## LiCAF (LiCAF)
DFT-LDA results
computed E_gap: 7.30 eV
expt.: band gap 12.65 eV (single crystal, synchrotron VUV reflection and luminescence excitation spectra)

## trigonal ordered Cd₀.₅Zn₀.₅Se (space group P3m1)
HSE06@PBE results
computed E_gap: 1.47 eV
expt.: Cd0.5Zn0.5Se (alloy, F-43m): band gap 2.1 eV (experimental value quoted from Adachi's 2009 compilation)

## tetragonal Al₃PAs₂ (space group I4̄m2)
DFT (PBE) results
minimum optical phonon frequency ω_min at the Γ point (imaginary modes negative): 92.40 cm-1
direction-averaged optical dielectric constant: 9.065
orientationally averaged refractive index in the long-wavelength limit: 3.011

## rhombohedral Eu₂OTe (space group R3̄m), ε = +2.4% along [112̄0], all other strain components zero
DFT (PBE) results
mean nearest-neighbour (NN) spacing: 2.763 Å
shortest center-to-vertex distance in the O coordination polyhedron: 2.629 Å
d_max from O to its first coordination shell: 2.720 Å

## trigonal Zr₃WMo₂N₆ (space group P3m1), P = 15 GPa
PET-MAD-S 1.6 (machine-learned potential) results
V/N: 10.6 Å³/atom

## tetragonal RhIn₃ (space group P4₂/mnm)
DFT-LDA results
V/N: 21.2 Å³/atom

## rhombohedral Ta₂MoVC₄ (space group R3̄m), (0001) plane strained biaxially by +1.5%, remaining dimensions unchanged
PET-OMAD-S (machine-learned potential) results
E(ε) − E(0): 9.863 meV/atom
half-trace of the in-plane stress tensor (compression negative): 10.02 GPa

## hexagonal KCo₂In₉ (space group P6/mmm), P = 2 GPa
DFT (PBE) results
remark: without LO-TO splitting
maximum zone-center phonon frequency (no LO-TO splitting): 256 cm-1

## monoclinic LuFe₄B₃O₁₀ (space group Cm)
PBE+U results
maximum site-projected spin moment: 3.760 μ_B

## tetragonal BaCaZr₂O₆ (space group P4/mmm)
DFT (PBEsol) results
B0: 164 GPa

## indium monotelluride, nanosheet, strained +2% along both in-plane axes
PET-OMat-S (machine-learned potential) results
minimum optical phonon frequency ω_min at the Γ point (imaginary modes negative): 30.94 cm-1

## hexagonal LaH₂F (space group P6/mmm), -1% [112̄0] uniaxial strain
HSE06@PBE results
computed minimum vertical band gap: 3.261 eV